Simulation summary

Mg₄AsPN₆ [Cm] by r²SCAN+D3(BJ) -> hole conductivity effective mass (directional harmonic mean) 1.318 m0, max. Γ phonon freq. (computed cell) 981.7 cm^-1
AuCoPd2As2 [P-4m2] by PBEsol+SOC -> mean density of states in a window of roughly ±0.2 eV centred on E_F 0.639 states/eV per atom, maximum spin magnetic moment on a single atom 1.224 μB, highest atom-resolved orbital moment m_L in absolute value 0.042 μB
α-Mg₃Sb₂ by GGA-PBEsol (remark: doubtful: the gap is so narrow that the bands may be crossed or inverted) -> theoretical minimum direct band gap 1.085 eV
Ba3SrCa2F6 [C2/m] by GGA-PBEsol -> atomic volume 26.2 Å3/atom
Mn₃ZnS₂Te₂ [Pm] by HSE -> E_form -0.89 eV atom⁻¹
Mg2ZnCdTe4 [Pm], -1.2% biaxial strain in the (001) plane by AM05 -> theoretical minimum direct band gap 1.599 eV
Ca₂OTe [I4̄2d] by r²SCAN+D3(BJ) -> atomic volume 23.9 Å3/atom
IrRhCu₂ [P4mm] by vdW-DF3-opt1 -> mean density of states in a window of roughly ±0.2 eV centred on E_F 0.880 states/eV per atom, average Fermi velocity 3.085 10⁵ m/s
inverse spinel Cd₂SnO₄ [Imma] by GGA-PBEsol -> atomic volume 13.9 Å3/atom; vs lab value: Cd2SnO4 (Pbam): volume 12.51 Å³/atom (diffraction)
MgRuSi2O6 [C2/m] by r²SCAN -> E_form -2.14 eV atom⁻¹
ZrCl₄ [I4̄2m], P = 2 GPa by HSE06+D3 -> theoretical energy band gap 5.51 eV
Sr₄Sc₄In₃Ga [I4mm], +2% [110] uniaxial strain, lateral dimensions fixed by r²SCAN (remark: without LO-TO splitting) -> maximum zone-center phonon frequency (no LO-TO splitting) 227 cm^-1
LiScPb₂O₆ [R3], +1.6% [112̄0] uniaxial strain by MACE-MPA-0 (machine-learned potential) -> atomic volume 13.2 Å3/atom
KBC [P6₃/mmc] by vdW-DF3-opt1 (remark: without LO-TO splitting) -> maximum zone-center phonon frequency (no LO-TO splitting) 966 cm^-1
SrCdIn [C2/m] by r²SCAN+SOC -> atomic volume 29.2 Å3/atom
MgBeSi₂As₄ [I4̄] by PET-MAD-S 1.6 (machine-learned potential) (remark: without LO-TO splitting) -> maximum zone-center phonon frequency (no LO-TO splitting) 485 cm^-1